Calculated properties

Calculations on monoclinic YThTeBr5 (space group #6) with r2SCAN meta-GGA yield an electronic permittivity by r2SCAN of 5.34.
Calculations on tetragonal Cs2PtH4 (space group #136) with r2SCAN meta-GGA yield an energy of formation of -0.49 eV per atom.
Calculations on hexagonal LaAuSb (space group #194) with r²SCAN+rVV10 yield a net moment of 0.00 μB per atom.
Calculations on K2Na13Bi5 (space group Immm) with HSE06 hybrid DFT yield a calculated band gap of 0.30 eV.
With r²SCAN+rVV10, we obtain for monoclinic CsBiP2S6 (space group #4) a density of 3.76 g/cm³, an energy above competing phases of -20 meV/atom and a cohesive energy of 3.54 eV/atom.
With r²SCAN+rVV10, we obtain for Au2(Se2O5)(SeO3)2 (space group C2/c) a volume of 14.6 Å³ per atom. Measurements on Au2(Se2O5)(SeO3)2 (C2/c) find a volume of 14.73 Å³/atom (diffraction).
With r²SCAN+rVV10, we obtain for monoclinic Cr3O8 (space group #12) a calculated least direct gap of 0.71 eV.
With r²SCAN+rVV10, we obtain for alpha-stannous oxide a calculated band gap of a free layer of 3.41 eV.
With r2SCAN meta-GGA, we obtain for triclinic LuSbO4 (space group #2) a shear modulus of 75 GPa and a Young's modulus of 195 GPa.
With DFT (PBE), we obtain for rhombohedral CsRb2Ag3Bi2 (space group #166) an energy of formation of -0.28 eV per atom.
With r²SCANh, we obtain for orthorhombic Ba2GeS4 (space group #62) a calculated band gap of 3.44 eV.
With r²SCAN+U+rVV10, we obtain for tetragonal Cs2CrGeCl6 (space group #139) a largest atomic moment of 3.47 μB, a magnetisation of 0.00 T and a lead of parallel spins over the best other order of -1 meV per magnetic atom.
With r2SCAN meta-GGA, we obtain for tetragonal Fe2CoAs (space group #123) a net moment of 1.92 μB per atom.
Calculations on triclinic Li7CuFe2O10 (space group #2) with r²SCAN+U yield a volume of 8.5 Å³ per atom.
With r2SCAN meta-GGA, we obtain for monoclinic LiMn3AsTe2 (space group #11) a net moment of 0.00 μB per atom.
With PBEsol, at 300 K with vibrations, we obtain for rhombohedral Lu2CdSnO6 (space group #146) a volume at 300 K with vibrations by PBEsol of 13.17 Å³ per atom.